DFT results

DFT-PBE gives the (11-20) surface of Zn2STe (space group P3m1) (8.1 Å film) an electron affinity (EA) of 3.41 eV.
optB88-vdW gives a freestanding sheet of ordered GeS₀.₅Se₀.₅ (space group Pmc2₁, #26) (2 layers) a cleaving energy of 0.53 J/m^2.
DFT-PBE gives Ta₃VNb₂N₆ (space group P31m, #157) a V/N of 11.3 Å³/atom.
DFT-PBE gives mohite (Cu₂SnS₃) an a-axis length of 6.710 Å, a b-axis length of 11.62 Å, a c-axis length of 6.740 Å, a crystallographic density Dx of 4.591 g/cm^3, an average nearest-neighbor distance of 2.336 Å and a lattice angle β of the conventional cell of 109.7 degrees. Experiment gives Cu2SnS3 (Cc) a = 6.66, b = 11.54, c = 6.66 Å (powder, XRD, on the paper's own axes) and a density of 4.708 g/cm³ (monoclinic, single crystal, X-ray density).
MACE-MPA-0 (machine-learned potential) predicts that a neutral Cl vacancy defect (Vac_Cl) in hexagonal LaCl₃ (24-atom cell, La-rich) has a formation energy E_f of -0.30 eV.
DFT-PBE gives GaAlPN (space group I2₁2₁2₁, #24) a crystallographic density Dx of 3.834 g/cm^3, an average nearest-neighbor distance of 2.063 Å, an a-axis length of 4.995 Å, a b-axis length of 5.039 Å, a c-axis length of 9.752 Å and a mean nearest-neighbour (NN) distance of phosphorus for a coordination number of 4 of 2.350 Å.
DFT-PBE gives a neutral W vacancy defect (Vac_W) in cubic Laves phase HfW₂ (24-atom cell, W-rich) a formation energy E_f of 4.03 eV.
WC predicts that CuCrS₂ (space group R3m, #160) (remark: doubtful: the gap is so narrow that the bands may be crossed or inverted) has a calculated VBM–CBM gap of 0.14 eV. In the lab, CuCrS2 (R3m) shows a band gap of 0.83 eV (nanostructure, UV-vis-NIR absorption).
DFT-PBEsol predicts that the (100) facet of ordered FeSe₀.₅Te₀.₅ (space group Pmmn, #59) (5.8 Å film) has a surface energy γ of 0.85 J/m^2.
PET-OMat-S (machine-learned potential) gives a neutral Se-on-S antisite defect (Se_S) (next to 3 V) in WVS₂Se₂ (space group P3m1, #156) (24-atom cell, from the pure elements) (remark: doubtful: it includes the strain energy of another functional's geometry) a formation energy E_f of 0.43 eV.
GFN1-xTB (tight binding) gives WMo3S3Se5 (space group P3m1) a calculated largest Eg near the Fermi energy of 0.673 eV and a calculated HOMO-LUMO energy gap ΔEHL of 0.673 eV.
DFT-PBE predicts that a (001)-oriented slab of NbH (about 8 Å thick, with Br for the outermost H) has an electronic DOS in a window of about ±0.2 eV centered on the Fermi energy of 1.099 states/eV per atom.
DFT-PBEsol gives a neutral N vacancy defect (Vac_N) (site 2 of 2) in Ti₄CN₃ (space group Cmmm, #65) (32-atom cell) an electronic DOS in a window of about ±0.4 eV centered on the Fermi energy of 0.352 states/eV per atom.
rSCAN predicts that N-site C (C_N) in willemite-II Si₃N₄ (1 in 16) (remark: doubtful) has a net spin magnetic moment per cell of 1 Bohr magnetons.
HSE06@PBE gives a neutral S vacancy defect (Vac_S) in a sheet of ordered Sn₀.₅Ge₀.₅S₂ (24-atom cell) (remark: doubtful) an IP of 6.55 eV.
DFT-PBE gives the (010) facet of ordered Si₀.₅Ge₀.₅ (space group Cm, #8) (3.9 Å film, hydrogen-capped) an IP of 4.99 eV.
HSE06@PBE predicts that the (110) facet of BeZnO₂ (space group I4̄2d, #122) (7.5 Å film) has a calculated minimum direct band gap of 4.712 eV.
DFT-PBEsol gives HfZrTi₂O₈ (space group P1, #1) a calculated VBM–CBM gap of 2.90 eV.
optB88-vdW gives a neutral Mo-on-Se antisite in MoSSe (space group P-6m2) (24-atom cell) a net spin magnetic moment per cell of 2 Bohr magnetons and a largest single-site spin moment (m_max) of 1.633 Bohr magnetons.
DFT-PBE gives the (100) facet of GeC₃ (space group Imm2, #44) (5.7 Å film) (remark: doubtful: it includes the strain energy of another functional's geometry) a surface energy γ of 0.74 J/m^2.
r2SCAN+D3(BJ) gives S-site As (As_S) in HfSTe (space group P3m1, #156) (1 in 9) an electronic DOS in a window of about ±0.4 eV centered on the Fermi energy of 0.121 states/eV per atom.
DFT-PBEsol gives a neutral Al-on-In antisite (site 1 of 3) in In3AlO6 (space group R3) (40-atom cell, from the pure elements) a formation energy E_f of -2.84 eV.
PBE+D3 predicts that a freestanding sheet of Bi₄O₄Cl₃Br (space group Amm2, #38) (2 layers) has an IP of 7.32 eV.
mBJ predicts that a neutral H interstitial defect (Hᵢ) in Hf₂SnGeO₈ (space group Cmmm, #65) (24-atom cell) has a calculated largest Eg near the Fermi energy of 3.885 eV and a calculated HOMO-LUMO energy gap ΔEHL of 0.000 eV.
DFT-PBEsol gives ordered Ta₀.₇₅Nb₀.₂₅W (space group Pmmm, #47) an electronic DOS in a window of about ±0.4 eV centered on the Fermi energy of 0.712 states/eV per atom and a ΔE_mix vs. Pmmm Ta₃W₅ and Pmmm Ta₃Nb₅ of -9.106 meV/atom.
DFT-r2SCAN predicts that the (100) surface of D022-TiGa3 (space group I4/mmm) (5.6 Å film) has an electronic DOS in a window of about ±0.2 eV centered on the Fermi energy of 0.752 states/eV per atom.
SevenNet-0 (machine-learned potential) gives a neutral O interstitial defect (Oᵢ) in TaB (space group Fm3̄m, #225) (32-atom cell, Ta-rich) a formation energy E_f of -0.90 eV.
DFT-PBEsol gives Yb₄SO₃ (space group Pm3̄m, #221) (remark: doubtful: it includes the strain energy of another functional's geometry) a ΔE_mix vs. Fm3̄m YbO and Fm3̄m YbS of 183.3 meV/atom.
PBEsol+D3(BJ) predicts that the (110) surface of chalcopyrite CdGeAs2 (space group I-42d) (4.2 Å film) (remark: doubtful: it includes the strain energy of another functional's geometry) has a surface energy γ of 0.78 J/m^2.
SCAN gives the (110) surface of CsCl-type CsBr (space group Pm-3m) (15.0 Å film) a calculated minimum direct band gap of 4.731 eV. Measurements on bulk CsBr (Pm-3m) find a band gap of 7.3 eV.
PBE+D3(BJ) predicts that ordered W₀.₅Mo₀.₅Te₂ (space group Pmn2₁, #31) has a V/N of 24.5 Å³/atom.
DFT-PBEsol gives HfVO₄ (space group P2₁, #4) a V/N of 10.1 Å³/atom.